First-principles data

Compound  Symmetry  Case  Functional  Remark  Result  experimental value
MoPd₄Ag  Pmmm  +2.4% biaxial strain in the (010) plane  EAM (force field)  -  total energy per atom referenced to zero strain 4.457 meV/atom; ⟨σ∥⟩ (tension positive) 1.718 GPa  -
CaSn₂Te₃  Immm  -  WC  doubtful  hole eff. mass (directional harmonic avg.) 0.108 m0  -
MgTe  P6₃/mmc  at 4 GPa  WC  -  calculated minimum direct energy gap 0.696 eV  MgTe (F-43m) at ambient pressure: band gap 3.6 eV
WPd₄  R3̄m  -  OFR2  -  volume 15 A^3/atom  -
CoCu₄Sn₇  Cmm2  -  r²SCAN  -  enthalpy of formation 0.2 eV/atom  -
Ba4SiGe3  Cm  -1.6% uniaxial strain along [010]  r²SCAN  -  volume 32 A^3/atom  -
LiBi₄Nb₃O₁₄  C2/c  +4.5% shear strain between [001] and [010]  r²SCAN  -  CBM effective mass 1.42 m0  -
HfN  P63/mmc  started as P63/mmc  GGA-PBEsol  -  compression modulus 285 GPa  HfN (Fm-3m): bulk modulus 260 GPa
C₆H₃Cl₃  C2/c  -  rVV10  -  hole eff. mass (directional harmonic avg.) 1.828 m0  -
MgLa₂CoCd  P4/mmm  -  GGA-PBEsol  -  enthalpy of formation -0.2 eV/atom  -
MgMoN2  R-3m  -  r²SCAN  -  enthalpy of formation -0.8 eV/atom  -
Mn2Ir2Co2GaSi  P-4m2  -  LDA  doubtful  magnetocrystalline anisotropy K per atom (K > 0 for an easy axis) -0.017 meV/atom  -
MoRhCo₆  P4/mmm  -  OFR2  -  net spin moment 0.9 Bohr magnetons per atom  -
ZrRhPdCo  Pmmm  -  r²SCAN  -  enthalpy of formation -0.6 eV/atom  -
CoNi₂Ga  P4/mmm  -3% biaxial strain in the (001) plane, other dimensions held  GGA-PBEsol  -  density of electronic states g(E) within roughly 0.2 eV on either side of the Fermi level 1.052 states/eV per atom; average Fermi velocity 2.238 10⁵ m/s; spin polarization around the Fermi energy -48.68 %; highest spin magnetic moment among all atomic sites 1.066 μB; total energy per atom referenced to zero strain 29.30 meV/atom; ⟨σ∥⟩ (tension positive) -15.53 GPa  -
Al₃S₄  Fd3̄m  -  MACE-MPA-0 (machine-learned potential)  -  compression modulus 79 GPa  -